Computed values

O4 Sc1 V1 (P2/c) by PET-OMAD-S (machine-learned potential) => bulk modulus 160 GPa [lab value: O4 Sc1 V1 (zircon, I41/amd): bulk modulus 178 GPa (300 K, high-pressure powder XRD)]
half-Heusler ZrPdGe by PBEsol => bulk modulus 145 GPa
Ca2 Pb1 Sr1 Te4 (P2/m) by PBEsol => bulk modulus 40 GPa
MgH2 (Pnma) by PBEsol => bulk modulus 66 GPa [lab value: MgH2 (PbO2 type): bulk modulus 44 GPa]
Hf1 Sc9 Zr2 (Immm) by MACE-MPA-0 (machine-learned potential) => bulk modulus 55 GPa
Ga1 In2 Lu1 N4 (P3m1) by PET-MAD-S 1.6 (machine-learned potential) => bulk modulus 140 GPa
ordered Zr1.5Ti0.5N2O (Cm) by MACE-MPA-0 (machine-learned potential) => bulk modulus 158 GPa
Au1 Sn1 Sr1 (P4/nmm) by SevenNet-l3i5 (machine-learned potential) => bulk modulus 35 GPa
KBeSb (P-6m2) by PET-MAD-S 1.6+D3(BJ) (machine-learned potential) => bulk modulus 34 GPa
Ba1 Bi2 O4 S2 (C2) by PBEsol => bulk modulus 59 GPa
CuPbSb (P213) by MACE-MPA-0 (machine-learned potential) => bulk modulus 52 GPa
Ca1 Mg1 Pb1 (Pnma) by PET-OMAD-S (machine-learned potential) => bulk modulus 36 GPa